| compound | space group | system | measured | method | atomic volume [Å³/atom] |
|---|---|---|---|---|---|
| CaBGeN | P4/nmm | - | - | DFT (PBEsol) | 13.8 |
| HgZnSeTe | #156 | - | - | DFT (PBEsol) | 28.3 |
| zinc-blende CdSe | F-43m | - | CdSe (P63mc): volume = 28.05 Å³/atom (diffraction) | DFT (PBEsol) | 28.3 |
| Y3Sc4N7 | C2/m | - | - | PET-OMat-S+D3(BJ) (machine-learned potential) | 12.6 |
| AuCrS₂ | #164 | - | AuCrS2 (R3m): volume = 18.78 Å³/atom (diffraction) | DFT (PBE) | 17.3 |
| Sr₂YSbO₆ | #225 | - | - | DFT (PBEsol) | 14.3 |
| WTi₃C₄ | #166 | biaxially strained by -0.8% in the (10-10) plane | - | PET-OMAD-S (machine-learned potential) | 9.8 |
| KBaH₃ | #221 | - | - | DFT (PBEsol) | 19.9 |